Calculated properties

According to optPBE-vdW, As3 Ga4 In1 N2 (space group R3m) (remark: without LO-TO splitting) has a highest Γ-point phonon frequency of 579 cm^-1.
According to DFT-PBEsol, ordered Sn0.125Ge0.875 (space group I-42m) (remark: without LO-TO splitting) has a highest Γ-point phonon frequency of 276 cm^-1. When Sn0.125Ge0.875 (alloy, diamond cubic, biaxially strained, Fd-3m) is measured, the highest zone-centre phonon is 295 cm⁻¹ (film, 125 K, Raman spectroscopy).
According to DFT-HSE06, A15 Ti3Pt (sheared by +1.5% between the [001] and [110] axes) (remark: without LO-TO splitting) has a highest Γ-point phonon frequency of 308 cm^-1.
At the DFT-PBEsol level, As2 Ba1 Cu1 Nb1 (space group I-4m2) (remark: without LO-TO splitting) shows a highest Γ-point phonon frequency of 273 cm^-1.